Computed values

r²SCAN run on orthorhombic TiRu7O16 (Immm, #71) finished: volume = 10.5 Å³/atom
r²SCAN+rVV10 run on trigonal BiSb2Te3 (P-3m1, #164) finished: volume = 33.3 Å³/atom
r²SCAN+rVV10 run on rhombohedral Ba3V2O8 (R-3m, #166) finished: volume = 15.6 Å³/atom; vs experimental value: volume = 15.70 Å³/atom (diffraction)
GGA-PBEsol run on orthorhombic Co2CuSnGe (Pmma, #51) finished: volume = 13.7 Å³/atom
r²SCAN run on hexagonal Dy3Hg5In (P63/mcm, #193) finished: volume = 23.9 Å³/atom
r²SCAN run on Sc2Co3Ir (P63/mmc) finished: volume = 14.4 Å³/atom
r²SCAN+U run on orthorhombic LiCrTiO4 (Imma, #74) finished: volume = 10.3 Å³/atom
HSE06 run on monoclinic PuNbO4 (C2/c, #15) finished: volume = 13.2 Å³/atom
r²SCAN run on triclinic Bi8Zn16NbV7O48 (P1, #1) finished: volume = 13.1 Å³/atom
revTPSS run on rhombohedral Pd3Te2 (R32, #155) finished: volume = 20.8 Å³/atom
r²SCAN run on RaB2O4 (Pbcn) finished: volume = 15.1 Å³/atom
B3LYP run on CuZn2AlS4 (I-42m) finished: volume = 20.1 Å³/atom
r²SCAN run on orthorhombic Ga4SnO7 (Pmn21, #31) finished: volume = 14.6 Å³/atom
r²SCAN run on PbNiF4 (P21/c) finished: volume = 13.6 Å³/atom
r²SCAN run on rhombohedral Li7NbO6 (R3, #146) finished: volume = 9.2 Å³/atom
HSEsol run on tetragonal Bi7Al16AsSe32 (I4, #79) finished: volume = 26.5 Å³/atom
r²SCAN run on orthorhombic Bi31CrO32Se16 (Cmm2, #35) finished: volume = 18.6 Å³/atom
vdW-DF3-opt2 run on 1T-HfS2 (P-3m1) finished: volume = 21.9 Å³/atom
r²SCAN run on orthorhombic AuAl (Pnma, #62) finished: volume = 17.3 Å³/atom
HSE06 run on GdNiO2 (C2/m) finished: volume = 16.1 Å³/atom
r²SCAN run on tetragonal RbNaSmTaO5 (P4/nmm, #129) finished: volume = 15.1 Å³/atom
r²SCAN+rVV10 run on Y2Te3 (Fddd), no spin finished: volume = 34.6 Å³/atom
HSE06 run on rhombohedral Al6C3N2 (R-3m, #166) finished: volume = 11.2 Å³/atom; vs experimental value: volume = 11.08 Å³/atom (diffraction)
r²SCAN run on Ag2ZnSiTe3S (Cm) finished: volume = 27.4 Å³/atom